Computed values

formula	space group	system	functional	volume [Å³/atom]	measured
alpha-GaN	-	under biaxial strain of -3% in the (11-20) plane	DFT (PBEsol)	11.1	unstrained GaN (P63mc): volume 11.52 Å³/atom (diffraction)
BaO₆PbSn₂	P4/mmm	at 5 GPa	DFT (PBEsol)	13.4	-